Compound  Space group  System  Method  Result  measured
spinel tricobalt tetroxide  -  -1.5% biaxial strain in the (001) plane  DFT-PBE  volume 9 Å³ per atom  unstrained Co3O4 (Fd-3m): volume = 9.43 Å³/atom (301 K, diffraction)
Ga3LuO6  Cm  -  DFT-PBE  mean electron effective mass 0.30 electron masses  -